1. CsAu3Se2 (#164): PBE volume 34.5 Å³ per atom [experiment: volume = 29.64 Å³/atom (diffraction)]
2. RbRuO4 (I41/a): r2SCAN volume 18.7 Å³ per atom
3. Nd2Zn17 (#166): r2SCAN volume 15.9 Å³ per atom [experiment: volume = 16.47 Å³/atom (diffraction)]
4. HgInAlTe4 (I-4): HSE06+D3 volume 31.7 Å³ per atom